DFT results

In experiments on Sn (Fd-3m), the volume is 34.19 Å³/atom (diffraction). PET-OMAD-S (machine-learned potential) predicts that alpha-Sn [Fd-3m] has an atomic volume of 34.8 Å³ per atom.

CHGNet 0.3.0 (machine-learned potential) predicts that orthorhombic KNaNiF4 (potassium sodium nickel fluoride) [Fmm2] (-1% biaxial strain in the (001) plane) has an atomic volume of 14.4 Å³ per atom.

GFN1-xTB (tight binding) predicts that monoclinic W4SSe7 [Pm] (-1% biaxial strain in the (001) plane) has an atomic volume of 18.3 Å³ per atom.

PBE+U gives hexagonal Ti4TeSe3 [P-6m2] an atomic volume of 18.9 Å³ per atom.

DFT (PBE) predicts that tetragonal SnGeC14 [P-4m2] (at 16 GPa) has an atomic volume of 7.3 Å³ per atom.

Experiment gives unstrained BN (F-43m) a volume of 5.91 Å³/atom (diffraction). PBEsol+D3(BJ) predicts that w-BN [P63mc] (+1.5% uniaxial strain along [0001]) has an atomic volume of 5.9 Å³ per atom.

DFT (PBEsol) predicts that cubic Sn2FeTaO6 (tin iron tantalum oxide) [Fm-3m] (remark: not the ground state) has an atomic volume of 12.5 Å³ per atom.

In the lab, SiC (24-layer polytype, R3m) shows a volume of 10.37 Å³/atom (diffraction). DFT (PBEsol) gives rock-salt silicon carbide [Fm-3m] an atomic volume of 8.2 Å³ per atom.

DFT (PBE) gives tetragonal YbSnWO6 (ytterbium tin tungsten oxide) [P4mm] an atomic volume of 13.8 Å³ per atom.

DFT (PBEsol) gives TaGeSi [Fdd2] (+1% uniaxial strain along [100]) an atomic volume of 15.3 Å³ per atom.

DFT (PBE) predicts that orthorhombic Zr-Ta-Ga compound Zr3Ta3Ga4 [Amm2] (-0.8% biaxial strain in the (001) plane) has an atomic volume of 18.0 Å³ per atom.

DFT (PBE) predicts that trigonal Cd3HgZn2Te6 (cadmium mercury zinc telluride) [P3m1] (at 3 GPa) has an atomic volume of 31.6 Å³ per atom.